Computed values

With r²SCAN, we obtain for α-sodium aluminate a net magnetic moment μ of 0.00 μB/atom. With r2SCAN+rVV10, we obtain for AgPbI$_3$ (#148) a ρ of 6.01 g/cm^3, an energy relative to competing phases of 23 meV per atom and a cohesive energy per atom of 2.65 eV/atom. With r²SCAN, we obtain for cesium hexafluorogermanate (Cs$_2$GeF$_6$) (#225) a ΔE$_f$ of -3.02 eV/atom. With r²SCAN, we obtain for Ca2Lu3Bi3 (P63/mcm) a net magnetic moment μ of 0.00 μB/atom. Calculations on BaCe$_2$ZnS$_5$ (#140) with r²SCAN yield a ρ of 4.98 g/cm^3, an energy relative to competing phases of 3 meV per atom and a cohesive energy per atom of 5.04 eV/atom. Calculations on HgAl$_2$(PO$_4$)$_2$ (#121) with r²SCAN yield a net magnetic moment μ of 0.00 μB/atom. Calculations on NiMn$_2$TiO$_6$ (#146) (transition: Curie) with r2SCAN+rVV10 fit to orders, mean field yield a mean-field Curie temperature from energy mapping of 289 K. With PBEsol, we obtain for Ac$_2$Pt$_3$Si (#191) a net magnetic moment μ of 0.00 μB/atom. With PBE, we obtain for protactinium dioxide (PaO$_2$) (#225) a V/N of 13.5 A^3/atom. Experimentally, PaO2 (Fm-3m) has a volume of 13.90 Å³/atom (diffraction). With a learned potential, on a structure that the potential relaxed and DFT didn't, we obtain for Li$_4$SbO$_5$ (#2) a mean atomic volume of the structure optimised with a machine-learned potential and not with DFT of 9.28 A^3/atom, an E$_f$ (MLIP energy and geometry, not DFT-relaxed) of -1.968 eV/atom and a ML-potential decomposition energy (negative if stable, structure relaxed by the potential and not by DFT) of 63 meV per atom. Calculations on LiLuW$_2$O$_8$ (#82) with r²SCAN yield a V/N of 11.9 A^3/atom. Calculations on MnFeO$_3$ (#2) (start: HSE06) with G0W0@HSE06 yield a HSE06+G0W0 band gap of 2.45 eV, a smallest same-spin direct gap from G0W0 on top of HSE06 of 2.58 eV, a splitting between majority- and minority-spin conduction band edges in HSE06-based G0W0 of 1.90 eV and a VBM exchange splitting ΔE$_{ex}$ (G₀W₀/HSE06) of 0.98 eV. Calculations on MgNiIrGa (#216) with r²SCAN yield a ΔE$_f$ of -0.42 eV/atom. Calculations on La$_2$TiH$_2$O$_4$ (#42) with r2SCANh yield a net magnetic moment μ of 0.00 μB/atom. With r2SCAN+rVV10, we obtain for NaNO2 (Imm2) a ΔE$_f$ of -0.98 eV/atom. Measurements on NaNO2 (Imm2) find a formation enthalpy of -358.7 kJ/mol (298 K). With r2SCAN+rVV10, we obtain for AgFeSiO$_4$ (#82) a ρ of 4.41 g/cm^3 and a cohesive energy per atom of 5.34 eV/atom.